Task: estimate the r2SCAN+U result for calcium manganese oxide (CaMnO2) (space group R-3m, No. 166) (remark: without LO-TO splitting).
Answer: top optical phonon 492 cm⁻¹

Q: What does DFT (r2SCAN) give for sodium ruthenium hydride (Na4RuH6) (space group R-3c, No. 167) (remark: without LO-TO splitting)?
A: The top optical phonon is 1677 cm⁻¹.

Task: estimate the DFT (r2SCAN) result for MoP (space group I41md) (remark: without LO-TO splitting).
Answer: top optical phonon 440 cm⁻¹
Experimentally, MoP (P-6m2) has a highest zone-centre phonon of 409 cm⁻¹ (single crystal, Raman at room temperature).

Q: What does DFT (r2SCAN) give for strontium gadolinium oxide (Sr2GdO4) (space group Pbam, No. 55) (remark: without LO-TO splitting)?
A: The top optical phonon is 490 cm⁻¹.